Simulation summary

According to r2SCAN+rVV10, WCoNiPdSi8 [R3m, #160] has an energy of formation of -0.19 eV/atom.
According to PBE+D3(BJ), Ti2Sn2S7Se [P3m1, #156] has a lattice constant a of 3.541 Å, a lattice constant c of 23.17 Å and a density of 4.202 g/cm³.
According to r2SCAN, CdSnMgO3 [P4mm, #99] (at 4 gigapascals) has a calculated band gap of 1.24 eV.
At the SevenNet-0 (machine-learned potential) level, CaPbPt3O8 [R3m, #160] shows a volume of 14.2 Å³/atom.
At the PBE level, antiperovskite Mn3GaC (same cell size and shape as Mn3GaN) shows a net moment of 0.78 μB/atom. In the lab, unstrained Mn3GaC (Pm-3m) shows a saturation moment per atom of 0.6622 μB (powder, in a saturating field, 4.2 K, high-field magnetisation).
At the LDA level, VS2 [Pbcn, #60] shows a density of states within about 0.4 eV of the Fermi level of 0.644 states/eV per atom.
At the LDA level, ScBN2 [P-62m, #189] (same cell size and shape as AlBN2) (remark: doubtful: the gap is so narrow that the bands may be crossed or inverted) shows a calculated smallest direct gap of 0.514 eV.
At the PET-OMat-S (machine-learned potential) level, spinel CuCo2O4 (+0.8% (001) biaxial strain) shows an energy relative to the unstrained cell of 0.635 meV/atom and a mean in-plane stress, positive in tension of 1.359 GPa.